Calculated properties

Calculations on the tetragonal germanium(IV) oxide(100) surface (slab thickness = 8.9 Å) with HSE06 yield a computed electronic band gap of 3.70 eV. In the lab, bulk GeO2 (rutile, P42/mnm) shows a band gap of 4.68 eV (10 K, optical absorption).